V2GeO4F2 in Pnma, -2% biaxial strain in the (100) plane by r²SCAN → lattice constant a 9.548 Å, lattice constant b 8.686 Å, lattice constant c 4.825 Å, density 4.590 g/cm³, mean distance to the nearest neighbour 1.839 Å, shortest distance from V to its first shell of neighbours 1.945 Å; vs expt.: V2GeO4F2 (Pnma): a = 9.336, b = 8.898, c = 4.912 Å (diffraction, on the paper's own axes)
hafnium titanium oxide (HfTiO₄) in R-3m, rhombohedral, under an applied pressure of 15 GPa by PBEsol → volume 9 Å³/atom
barium zirconium niobium oxide (Ba₂ZrNbO₆) in Fm-3m, cubic by PBE → volume 15 Å³/atom
lead strontium hafnium oxide (PbSrHf₂O₆) in P4/mmm, tetragonal by PBEsol → formation energy -2.9 eV/atom
Zn6SSe3Te2 in P3m1 by PBE (remark: without LO-TO splitting) → highest zone-center phonon frequency 300 cm-1
scandium cadmium indium oxide (ScCdInO₄) in R3m, rhombohedral by r2SCAN0 → calculated smallest direct gap 3.706 eV
As3N5 in Imm2, +2.4% biaxial strain in the (100) plane, other dimensions held by r²SCAN → mean electron effective mass 0.27 m_e
BiSb3SeTe5 in Cm by PBE+D3(BJ) → formation energy -0.1 eV/atom
aluminum antimonide (AlSb), +0.5% strain applied along the [111] axis by PBE+D3(BJ) (remark: doubtful: the k-points may have missed a band edge, or a crossing of bands) → mean electron effective mass 0.34 m_e; vs expt.: unstrained AlSb (F-43m): electron mass = 0.39 m_e (300 K)
Ni-Pt-Ag-Cu compound NiPtAg₂Cu₄ in P4/mmm, tetragonal, biaxial ε_∥ = +2.4%, (001) plane by PBE → density of states within about 0.4 eV of the Fermi level 0.458 states/eV per atom
scandium aluminum nitride (ScAlN₂) in P3m1, trigonal, using the InAlN₂ cell parameters by HSE06 → calculated band gap 4.2 eV
yttrium tantalum oxide (YTaO₄) in C2/m, monoclinic, -3% strain applied along the [100] axis by revTPSS → calculated smallest direct gap 4.295 eV; vs expt.: unstrained YTaO4 (C2/c): band gap = 5.0 eV (transmittance)
Fe-Ni compound FeNi in P-6m2, hexagonal by revTPSS → calculated band gap 0.0 eV
NiCoGeSi in Pmn2₁, orthorhombic, -1.2% strain applied along the [010] axis by PBE → calculated band gap 0.0 eV
B2 CoAl in Pm-3m by RPBE → formation energy -0.6 eV/atom; vs expt.: formation enthalpy = -26 kcal/mol, or -0.564 eV/atom (298 K)
zirconium cobalt boride (ZrCo₃B₂) in P6/mmm, hexagonal by PBEsol → volume 10 Å³/atom; vs expt.: volume = 10.39 Å³/atom (diffraction)
AlGa₂N₂Sb in Imm2, orthorhombic by PBEsol → formation energy -0.3 eV/atom
Al6N5P in P3m1 by PBE+D3 → density of states within about 0.4 eV of the Fermi level 0.072 states/eV per atom
NbSiC₂ in P6₃mc, hexagonal by PET-OMAD-S (machine-learned potential) (remark: without LO-TO splitting) → highest zone-center phonon frequency 717 cm-1
sodium lanthanum zirconium oxide (NaLaZr₂O₆) in Pmma, orthorhombic, biaxial ε_∥ = +3.6%, (010) plane by r²SCAN → lattice constant a 5.975 Å, lattice constant b 7.988 Å, lattice constant c 5.937 Å, density 5.161 g/cm³, mean distance to the nearest neighbour 2.170 Å, shortest distance from O to its first shell of neighbours 2.021 Å
SrCuSb in P63/mmc, -1% uniaxial strain along [0001] by r²SCAN (remark: doubtful: the gap is so narrow that the bands may be crossed or inverted) → calculated band gap 0.1 eV
Zn2AsI in R3m, +2% biaxial strain in the (0001) plane by WC → calculated band gap 0.2 eV
potassium sodium nickel fluoride (KNaNiF₄) in Fmm2, orthorhombic by PBE+U → largest spin moment on one atom 1.779 μB
Pb2TiHfO6 in Pmm2, -3% biaxial strain in the (001) plane, other dimensions held by PBE (remark: doubtful) → hole mass (harmonic mean over directions) 0.426 m_e
GaIn₂PAs₂ in P3m1, trigonal by PBEsol (remark: without LO-TO splitting) → highest zone-center phonon frequency 315 cm-1
MoTiTe4 in P4/mmm, +1.5% biaxial strain in the (001) plane by r²SCAN → net magnetic moment 0.5 μB/atom
SiO₂ in Pna2₁, orthorhombic by HSE06@PBE → calculated smallest direct gap 7.527 eV; vs expt.: SiO2 (P42/mnm): optical gap = 8.75 eV (single crystal, 290 K, optical absorption threshold)
hexagonal GaTe by PBE+D4 (remark: doubtful) → density of states within about 0.2 eV of the Fermi level 0.019 states/eV per atom
copper titanium oxide (Cu₃Ti₄O₁₂) in Im-3, cubic by r2SCAN+rVV10 (remark: doubtful: it includes the strain energy of another functional's geometry) → formation energy -2.4 eV/atom
ScInN2 in R-3m by r²SCAN (remark: doubtful: it includes the strain energy of another functional's geometry) → formation energy -1.0 eV/atom
hafnium titanium vanadium nitride (HfTiVN₃) in C2/c, monoclinic by PBE → density of states within about 0.4 eV of the Fermi level 0.493 states/eV per atom, spin polarisation near the Fermi level 6.97 %, energy relative to the Imm2 order -0.520 meV/atom
cobalt copper rhodium oxide (CoCuRh₄O₈) in F-43m, cubic by revPBE (remark: doubtful) → density of states within about 0.4 eV of the Fermi level 0.405 states/eV per atom, spin polarisation near the Fermi level -25.60 %